{"formula": "LaZr3N4", "sg": "Pm-3m", "xc": "LDA", "min. optical phonon freq. at Γ (imag. as negative) [cm-1]": 52.95}
{"formula": "Ba₂NF", "sg": "No. 166", "case": "at 4 GPa", "xc": "DD-RSH-CAM", "theoretical direct gap E_g,dir [eV]": 2.415}
{"formula": "MgSc₂SiO₆", "sg": "No. 146", "xc": "r2SCAN", "theoretical energy gap [eV]": 5.2}
{"formula": "Cd₄SSe₂Te", "sg": "No. 115", "case": "at 4 GPa", "xc": "HSE06", "relative change in volume ΔV/V_0 [%]": -6.717}
{"formula": "AgP2", "sg": "P21/c", "case": "+2% biaxial strain in the (100) plane", "xc": "PET-OMat-S (machine-learned potential)", "cell volume per atom [Å3/atom]": 20, "expt.": "unstrained AgP2 (P21/c): volume 18.76 Å³/atom (diffraction)"}
{"formula": "Ni₂Te", "sg": "No. 63", "case": "(010)-plane biaxial strain: +1.5%", "xc": "rVV10", "cell volume per atom [Å3/atom]": 18}
{"formula": "Zr5Li", "sg": "P4/mmm", "xc": "LDA", "remark": "doubtful: it includes the strain energy of another functional's geometry", "heat of formation [eV per atom]": 0.1}
{"formula": "Ba2AuAs", "sg": "Fm-3m", "case": "on the lattice of Ba2AuSb", "xc": "PBEsol", "remark": "without LO-TO splitting", "highest Γ-point phonon frequency [cm-1]": 84}
{"formula": "Ba2H2BrI", "sg": "P4mm", "xc": "r2SCAN+D3(BJ)", "remark": "without LO-TO splitting", "highest Γ-point phonon frequency [cm-1]": 853}
{"formula": "L11 PdAg", "xc": "r2SCAN", "cell volume per atom [Å3/atom]": 16}
{"formula": "MgMoO₄", "sg": "No. 15", "xc": "DD-r2SCANH", "theoretical energy gap [eV]": 5.6, "expt.": "MgMoO4 (C2/m): optical gap 4.97 eV (the energy at which the edge's Urbach tails converge, from 100 to 500 K, by optical absorption, on a single crystal)"}
{"formula": "ordered WGe₀.₅Si₀.₅", "sg": "No. 225", "xc": "PBEsol", "K_0 [GPa]": 237}
{"formula": "GaSiP", "sg": "No. 160", "xc": "MACE-MPA-0 (machine-learned potential)", "cell volume per atom [Å3/atom]": 21}
{"formula": "AuPS2", "sg": "Cm", "xc": "LDA", "cell volume per atom [Å3/atom]": 20}
{"formula": "CdZnS2", "sg": "P-4m2", "xc": "PBEsol", "cell volume per atom [Å3/atom]": 22}
{"formula": "CuAg₃Ge₂S₄Te₂", "sg": "No. 1", "xc": "PBE0-1/3+SOC", "cell volume per atom [Å3/atom]": 24}
{"formula": "Hf3Ag", "sg": "P4/mmm", "xc": "LDA", "density of states within about 0.2 eV of the Fermi energy [states/eV per atom]": 0.728}
{"formula": "MgGeO₃", "sg": "No. 12", "xc": "SCAN+rVV10", "remark": "doubtful", "hole eff. mass (directional harmonic avg.) [mₑ]": 2.931}
{"formula": "stannite Cu2HgGeS4", "sg": "I-42m", "case": "+1% biaxial strain in the (110) plane", "xc": "r2SCAN", "min. optical phonon freq. at Γ (imag. as negative) [cm-1]": 43.82}
{"formula": "CuAgGeS₂Te", "sg": "No. 8", "case": "(010)-plane biaxial strain: +3%", "xc": "r2SCANh", "theoretical direct gap E_g,dir [eV]": 1.058, "total energy per atom referenced to zero strain [meV/atom]": 14.15, "average of the two in-plane principal stresses (tension taken as positive) [GPa]": 3.162}
{"formula": "Cd₆Zn₂Se₅Te₃", "sg": "No. 156", "xc": "PBEsol", "cell volume per atom [Å3/atom]": 29}
{"formula": "RuAl₂", "sg": "No. 70", "case": "(100)-plane biaxial strain: -1%", "xc": "rev-vdW-DF2", "cell volume per atom [Å3/atom]": 14}
{"formula": "BaCa8As6", "sg": "R-3", "xc": "PBEsol", "static dielectric constant κ": 16}
{"formula": "AlO", "sg": "No. 44", "xc": "vdW-DF2", "cell volume per atom [Å3/atom]": 15}